SbCl3F2 (I4): calculated and measured properties

### Volume
| source | value | notes |
|---|---|---|
| measured | 24.89 Å³/atom | diffraction |
| r2SCAN+rVV10 | 24.01 Å³/atom | calculated |
| r2SCAN+D4 | 24.72 Å³/atom | calculated |